Simulation summary

Sn2NBr, sheet, +1.6% uniaxial strain in its plane, at right angles to a shortest lattice vector / PBE / a 3.668 Å / lattice parameter b 4.818 Å / average nearest-neighbor distance 2.385 Å / z$_{max}$ − z$_{min}$ of the atomic positions 8.604 Å / minimum first-shell distance around N 2.224 Å / longest N–X distance (X = first-shell neighbor) 2.293 Å
trigonal ordered SbTeCl$_{0.5}$I$_{0.5}$ (P3m1) / PET-OMAD-S+D3(BJ) (machine-learned potential) / bulk modulus B$_0$ 32 GPa
rhombohedral strontium nitride fluoride (R$\bar{3}$m) / PBE (remark: doubtful) / directionally averaged hole effective mass (harmonic mean) 2.842 mₑ
Li$_3$AlGa$_2$S$_6$, two-dimensional structure / PBEsol / calculated minimum direct energy gap 2.728 eV
Pd4Au3Ag2Sn3 (P-3m1) / r²SCAN / formation energy -0.23 eV atom⁻¹
Hf3ZrN4 (Pm-3m) / PBE / average DOS within approximately ±0.2 eV of the Fermi level 0.330 states/eV per atom / shear modulus (VRH average) 154.1 GPa / E$_{VRH}$ 387.3 GPa / C11 567.9 GPa / C12 113.4 GPa / C44 118.3 GPa
gupeiite (triiron silicide) / r²SCAN / average DOS within approximately ±0.2 eV of the Fermi level 0.725 states/eV per atom / mean Fermi velocity ⟨v$_F$⟩ 4.078 10⁵ m/s / spin polarisation near the Fermi level -43.81 % / maximum spin magnetic moment on a single atom 2.647 μB; vs experimental value: ordered moment 1.35 μB (DO3 ordered, for Fe, polarized neutron diffraction)
tetragonal calcium fluoride (P4$_2$/mnm) / PBEsol / cell volume per atom 15.7 Å³/atom; vs experimental value: CaF2 (Fm-3m): volume 13.59 Å³/atom (diffraction)
ZnSnBr$_6$, two-dimensional structure / RPBE+D3 (remark: doubtful: the differences between the cells may be largely numerical noise or rounding) / conduction-band effective mass 1.16 mₑ
tetragonal Ti$_3$NbN$_4$ (I4/mmm), (110) in-plane biaxial strain of +1% / PBEsol / average DOS within approximately ±0.2 eV of the Fermi level 0.448 states/eV per atom
ScInAlN3 (P4mm) / PBE0 (remark: doubtful: the step to a band edge, which was taken from another method's bands, may not hold here) / calculated band gap E$_g$ 1.46 eV
monoclinic Sc$_3$InGa$_2$N$_6$ (C2) / PET-MAD-S 1.6 (machine-learned potential) / bulk modulus B$_0$ 214 GPa
InGa2NAs2 (P3m1) / PBE (remark: doubtful: it includes the strain energy of another functional's geometry) / formation energy 0.04 eV atom⁻¹
hexagonal close-packed nickel, (11$\bar{2}$0) in-plane biaxial strain of -0.8% / PBEsol / cell volume per atom 10.3 Å³/atom; vs experimental value: unstrained Ni (Fm-3m): volume 10.94 Å³/atom (293 K, diffraction)
cubic perovskite lanthanum titanium trioxide, (001) in-plane biaxial strain of +2.4% / PBEsol / cell volume per atom 12.3 Å³/atom; vs experimental value: unstrained LaTiO3 (Pm-3m): volume 12.05 Å³/atom (diffraction)
monoclinic MnFeAs$_2$O$_6$ (Cm) / PBE / average DOS within approximately ±0.2 eV of the Fermi level 0.296 states/eV per atom / spin polarisation near the Fermi level -51.91 % / maximum spin magnetic moment on a single atom 3.585 μB
alpha-germanium telluride (R3m), (0001) in-plane biaxial strain of +1.5% / revPBE / conduction-band effective mass 0.28 mₑ
fluorite-type CoSi2 (Fm-3m), -1% uniaxial strain along [111] / SevenNet-0 (machine-learned potential) / elastic strain energy 0.294 meV atom⁻¹ / uniaxial stress σ (positive in tension) -0.790 GPa
orthorhombic Ga$_2$AlNP$_2$ (Imm2) / PBEsol / conduction-band effective mass 0.11 mₑ
CdCl2 (R-3m), +1.5% shear strain between [0001] and [1-100] / PBE+D3(BJ) / elastic strain energy 0.104 meV atom⁻¹ / τ$_{shear}$ 0.084 GPa
trigonal TiSi$_2$C$_2$Sn (P3m1), at 8 gigapascals / rSCAN / magnetization M 0.07 μ_B/atom
cubic cesium lead bromide (Pm$\bar{3}$m), shear strain of +1.8% between the [001] and [110] directions / PBEsol / elastic strain energy 0.164 meV atom⁻¹ / τ$_{shear}$ 0.071 GPa
hexagonal NiAg (P$\bar{6}$m2) / PBEsol (remark: doubtful) / average DOS within approximately ±0.2 eV of the Fermi level 1.087 states/eV per atom / spin polarisation near the Fermi level -47.39 %
trigonal HfZrVTe$_6$ (P3m1) / optB88-vdW / average DOS within approximately ±0.2 eV of the Fermi level 0.490 states/eV per atom / spin polarisation near the Fermi level 44.50 % / maximum spin magnetic moment on a single atom 1.591 μB
rhombohedral InPbTe (R$\bar{3}$m), at 1.5 gigapascals / rev-vdW-DF2 / cell volume per atom 36.3 Å³/atom
monoclinic TiPt$_3$Si$_3$Ge (Pm), [010] axis strained uniaxially by +1% / MACE-MPA-0 (machine-learned potential) / elastic strain energy 0.332 meV atom⁻¹ / uniaxial stress σ (positive in tension) 0.694 GPa
Ga3P2As (P3m1) / GLLB-SC (remark: doubtful) / conduction-band effective mass 0.20 mₑ
VMoSi2 (Pmmm) / PBE / lowest optical phonon frequency at Γ (imaginary shown as negative) -130.2 cm-1
monoclinic HfRu$_2$NiSi$_4$ (Pm) / PBEsol / average DOS within approximately ±0.2 eV of the Fermi level 0.331 states/eV per atom
YGaAl2N4 (C2/m), +0.5% uniaxial strain along [100] / r²SCAN / cell volume per atom 10.2 Å³/atom
monoclinic ordered Si$_{0.5}$Ge$_{0.125}$Sn$_{0.375}$ (P2), (001) in-plane biaxial strain of -1% / r²SCAN / average DOS within approximately ±0.2 eV of the Fermi level 0.016 states/eV per atom / elastic strain energy 1.953 meV atom⁻¹ / half-trace of the in-plane stress tensor (compression negative) -1.243 GPa
cubic perovskite cesium cadmium bromide / PBEsol+D3 / shear modulus (VRH average) 16.34 GPa / E$_{VRH}$ 42.28 GPa / C11 61.84 GPa / C12 20.33 GPa / C44 13.91 GPa; vs experimental value: CsCdBr3 (P63/mmc): shear modulus 7.7 GPa (G66, approximate)